rhombohedral WVCS (space group R3m, rhombohedral) was studied in PBEsol, where its V/N equals 11.9 Å³ per atom.
Within PBEsol, Be2C (space group Fm-3m) (+1.6% uniaxial strain along [111], other dimensions held) is found to have a theoretical E_g^dir of 3.830 eV.
cubic sodium oxide (Na2O) (space group Fm-3m, cubic) (P = 2.5 GPa) was studied in rev-vdW-DF2, where its V/N equals 13.5 Å³ per atom. Measurements on Na2O (Fm-3m) at ambient pressure find a volume of 14.25 Å³/atom (diffraction).
Within HSE06@PBE, wurtzite lithium iodide (+4.5% shear deformation between [11-20] and [0001]) (remark: doubtful: the cells may differ in a second way, such as a distortion that only some of them made, so their differences needn't come from the stated change) is found to have a theoretical E_g^dir of 5.223 eV. Measurements on LiI (P63mc) find an optical gap of 6.12 eV (film, exciton spectrum).